{"formula": "NiAg5In4 intermetallic", "sg": "C2/m", "case": "+1.2% isotropic strain within the (001) plane", "xc": "DFT (PBEsol)", "V/N [Å³ per atom]": 20.2}
{"formula": "lithium zinc aluminum selenide (LiZn2AlSe4)", "sg": "I-4", "xc": "DFT (PBEsol)", "V/N [Å³ per atom]": 22.4}
{"formula": "calcium mercury oxide (Ca2HgO3)", "sg": "Immm", "xc": "DFT (PBEsol)", "V/N [Å³ per atom]": 13.7}
{"formula": "Ag5Al3 intermetallic", "sg": "C2/m", "xc": "DFT (PBEsol)", "V/N [Å³ per atom]": 16.1}
{"formula": "magnesium cadmium zinc sulfide (MgCdZn2S4)", "sg": "I-4m2", "xc": "DFT (PBEsol)", "V/N [Å³ per atom]": 17.3}
{"formula": "zinc-blende CdSe", "sg": "F-43m", "case": "+1.6% biaxial strain in the (110) plane", "xc": "r2SCAN meta-GGA", "V/N [Å³ per atom]": 29.4, "expt.": "unstrained CdSe (P63mc): volume 28.05 Å³/atom (diffraction)"}
{"formula": "Ag3Pd2Sn intermetallic", "sg": "C2", "case": "7.5 GPa", "xc": "r2SCAN meta-GGA", "V/N [Å³ per atom]": 16.2}
{"formula": "Al3AsIn2Sb4", "sg": "R3m", "xc": "r2SCAN meta-GGA", "V/N [Å³ per atom]": 30.3}
{"formula": "Y2Cr2B3", "sg": "C2/m", "xc": "DFT (PBEsol)", "V/N [Å³ per atom]": 14.9}
{"formula": "C4H12F4O2Se2Sn2", "sg": "P-1", "xc": "r²SCAN+D3(BJ)", "V/N [Å³ per atom]": 11.8}
{"formula": "BaCuAg2In intermetallic", "sg": "I4mm", "case": "+1.5% [001] uniaxial strain", "xc": "DFT (PBEsol)", "V/N [Å³ per atom]": 23.5}
{"formula": "NaSb2Te4", "sg": "P3m1", "xc": "DFT-LDA", "V/N [Å³ per atom]": 32.0}
{"formula": "Co2Ga2IrMn2Pd", "sg": "P-4m2", "case": "8 GPa", "xc": "DFT (PBEsol)", "V/N [Å³ per atom]": 12.3}
{"formula": "BaFLaTe2", "sg": "P4/nmm", "xc": "DFT (PBEsol)", "V/N [Å³ per atom]": 32.0}
{"formula": "AgBaNaS4Sn", "sg": "I-4", "xc": "r2SCAN meta-GGA", "V/N [Å³ per atom]": 25.9}
{"formula": "V2MoSn intermetallic", "sg": "Ama2", "case": "-0.75% isotropic strain within the (010) plane", "xc": "PET-OMat-S (machine-learned potential)", "V/N [Å³ per atom]": 15.6}
{"formula": "Bi2CN2O2", "sg": "P63/mmc", "xc": "DFT-LDA", "V/N [Å³ per atom]": 15.4}
{"formula": "HfO2Se2Zr", "sg": "Pmm2", "case": "4 GPa", "xc": "rSCAN", "V/N [Å³ per atom]": 19.1}
{"formula": "C5H4N2Se2", "sg": "P21/m", "case": "at 1.5 GPa", "xc": "HSE06+D3(BJ)", "V/N [Å³ per atom]": 10.9}
{"formula": "CdCu2GeSe2Te2", "sg": "P1", "case": "P1 configuration, 67% heteroatomic pairs", "xc": "r2SCAN meta-GGA", "V/N [Å³ per atom]": 25.9}
{"formula": "NiPtBi3", "sg": "P21/m", "case": "at 2 GPa", "xc": "r²SCAN+rVV10", "V/N [Å³ per atom]": 22.4}
{"formula": "Sc2TaMn intermetallic", "sg": "Imm2", "xc": "PET-OMat-S (machine-learned potential)", "V/N [Å³ per atom]": 18.6}
{"formula": "Ta5W4Mo intermetallic", "sg": "P4/mmm", "xc": "HISS", "V/N [Å³ per atom]": 16.6}
{"formula": "MgCoIrSn intermetallic", "sg": "F-43m", "xc": "HSE06 hybrid DFT", "V/N [Å³ per atom]": 15.7}